[r2SCAN+rVV10] MnB4 [Immm], magnetic ordering: 120° spiral: D(E) averaged from about 0.4 eV below to about 0.4 eV above E_F = 0.086 states/eV per atom, maximum spin magnetic moment on a single atom = 0.723 μB, E − E(FM start) = -16.00 meV per Mn atom
[PBEsol] Zr8NiPtGa2 [P422]: D(E) averaged from about 0.4 eV below to about 0.4 eV above E_F = 1.209 states/eV per atom, Hill shear modulus = 27.04 GPa, aggregate Young's modulus Y (VRH) = 75.69 GPa, stiffness matrix element C11 = 180.1 GPa, stiffness matrix element C12 = 111.8 GPa, stiffness matrix element C13 = 93.87 GPa
[WC] Sc8C2N2Se3S [C2/m]: D(E) averaged from about 0.4 eV below to about 0.4 eV above E_F = 0.281 states/eV per atom
[MS0] CoIn2 [Fddd], +1.5% [001] uniaxial strain (remark: doubtful: the average over energy may be far from the value at the Fermi level itself, and can even change the other way): D(E) averaged from about 0.4 eV below to about 0.4 eV above E_F = 0.781 states/eV per atom
[r²SCAN] W2MoCo2Ni7 [C2/m], (010) biaxial strain, ε = -1.5%: D(E) averaged from about 0.4 eV below to about 0.4 eV above E_F = 0.959 states/eV per atom, energy difference ΔE with respect to the unstrained lattice = 6.891 meV atom⁻¹, mean in-plane stress σ_∥ (positive = tensile) = -6.404 GPa
[optPBE-vdW] Mo2NbW8 [C2/m], external pressure of 6 GPa: D(E) averaged from about 0.4 eV below to about 0.4 eV above E_F = 0.479 states/eV per atom
[SOGGA] Nb4W2Si3Ge [Amm2]: D(E) averaged from about 0.4 eV below to about 0.4 eV above E_F = 0.608 states/eV per atom
[SCAN] Ga6N2P3Sb [Pm]: D(E) averaged from about 0.4 eV below to about 0.4 eV above E_F = 0.083 states/eV per atom
[PBEsol] Ti2CrCoPt2Al2 [Pmmm]: D(E) averaged from about 0.4 eV below to about 0.4 eV above E_F = 0.550 states/eV per atom, spin polarization near the Fermi level = 7.75 %, maximum spin magnetic moment on a single atom = 0.767 μB, energy difference ΔE with respect to the P-4m2 ordered configuration = 45.14 meV atom⁻¹
[N12] ZrMo3S7Te [P3m1]: D(E) averaged from about 0.4 eV below to about 0.4 eV above E_F = 0.193 states/eV per atom
[r2SCAN+rVV10] MoZn12 [Im-3]: D(E) averaged from about 0.4 eV below to about 0.4 eV above E_F = 0.288 states/eV per atom
[HSE12] VGe2 [Pnma]: D(E) averaged from about 0.4 eV below to about 0.4 eV above E_F = 0.408 states/eV per atom
[r²SCAN] Cd4Cu2S5O [C2/m], external pressure of 10 GPa: D(E) averaged from about 0.4 eV below to about 0.4 eV above E_F = 0.184 states/eV per atom
[revTPSS] NbGeC2 [P3m1], (0001) biaxial strain, ε = +1%: D(E) averaged from about 0.4 eV below to about 0.4 eV above E_F = 0.318 states/eV per atom
[MS-B86bl] Zr4S2Se5Te [P3m1], (0001) biaxial strain, ε = +1.5% (remark: doubtful): D(E) averaged from about 0.4 eV below to about 0.4 eV above E_F = 0.232 states/eV per atom
[HSE06] Hf9Ni11 [I4/m], external pressure of 6 GPa: D(E) averaged from about 0.4 eV below to about 0.4 eV above E_F = 0.420 states/eV per atom
[vdW-DF-C09] LaZnHfAs3 [P21/m], +2.4% uniaxial strain along [001]: D(E) averaged from about 0.4 eV below to about 0.4 eV above E_F = 0.139 states/eV per atom
[OFR2] Fe6Si3N2 [R-3m], external pressure of 6 GPa: D(E) averaged from about 0.4 eV below to about 0.4 eV above E_F = 0.783 states/eV per atom, spin polarization near the Fermi level = -15.42 %, maximum spin magnetic moment on a single atom = 2.173 μB
[LDA] beta-MnB: D(E) averaged from about 0.4 eV below to about 0.4 eV above E_F = 0.684 states/eV per atom
[r2SCAN+rVV10] SnCo2SeS2 [C2/m]: D(E) averaged from about 0.4 eV below to about 0.4 eV above E_F = 0.465 states/eV per atom
[TM] Mo4Cr3WMn4Mg4 [P-43m] (remark: doubtful): D(E) averaged from about 0.4 eV below to about 0.4 eV above E_F = 0.541 states/eV per atom, spin polarization near the Fermi level = -52.04 %, maximum spin magnetic moment on a single atom = 2.100 μB
[PBEsol] Hf7AlC2N2 [Pmm2], external pressure of 4 GPa: D(E) averaged from about 0.4 eV below to about 0.4 eV above E_F = 0.478 states/eV per atom
[rMS-RPBEl] ErPtSb [P42/mmc]: D(E) averaged from about 0.4 eV below to about 0.4 eV above E_F = 1.677 states/eV per atom, spin polarization near the Fermi level = -75.62 %, maximum spin magnetic moment on a single atom = 2.630 μB
[PBEsol] W2MoSiC4 [P3m1], (0001) biaxial strain, ε = -1%: D(E) averaged from about 0.4 eV below to about 0.4 eV above E_F = 0.494 states/eV per atom, energy difference ΔE with respect to the unstrained lattice = 2.693 meV atom⁻¹, mean in-plane stress σ_∥ (positive = tensile) = -3.724 GPa
[PBEsol+SOC] DyPtSb [I-4m2], external pressure of 3 GPa: D(E) averaged from about 0.4 eV below to about 0.4 eV above E_F = 1.822 states/eV per atom, maximum spin magnetic moment on a single atom = 4.640 μB, maximum absolute m_orb over all atomic sites = 2.560 μB
[r2SCAN+SOC] Zr4Ti4CdAg3 [I4mm]: D(E) averaged from about 0.4 eV below to about 0.4 eV above E_F = 0.825 states/eV per atom
[PBEsol] Y6AsP4Bi [C2/m]: D(E) averaged from about 0.4 eV below to about 0.4 eV above E_F = 0.165 states/eV per atom
[LDA] L10 PtNi: D(E) averaged from about 0.4 eV below to about 0.4 eV above E_F = 1.742 states/eV per atom, spin polarization near the Fermi level = -13.18 %, maximum spin magnetic moment on a single atom = 0.326 μB [expt.: Ni0.5Pt0.5 (alloy, Fm-3m): ordered moment = 0.28 μB (for Ni, magnetic diffuse neutron scattering)]
[PBEsol] spinel Ni3Se4: D(E) averaged from about 0.4 eV below to about 0.4 eV above E_F = 0.629 states/eV per atom, Hill shear modulus = 34.76 GPa, aggregate Young's modulus Y (VRH) = 94.54 GPa, stiffness matrix element C11 = 159.9 GPa, stiffness matrix element C12 = 88.83 GPa, stiffness matrix element C44 = 34.25 GPa
[LDA] PbSi4C [P3m1]: D(E) averaged from about 0.4 eV below to about 0.4 eV above E_F = 0.224 states/eV per atom
[rMS-RPBEl] RuZr5N5 [C2/m], -1.5% uniaxial strain along [100]: D(E) averaged from about 0.4 eV below to about 0.4 eV above E_F = 0.516 states/eV per atom
[r²SCAN] TiAl2 [I41/amd], (001) biaxial strain, ε = -0.75%: D(E) averaged from about 0.4 eV below to about 0.4 eV above E_F = 0.417 states/eV per atom, energy difference ΔE with respect to the unstrained lattice = 1.615 meV atom⁻¹, mean in-plane stress σ_∥ (positive = tensile) = -1.965 GPa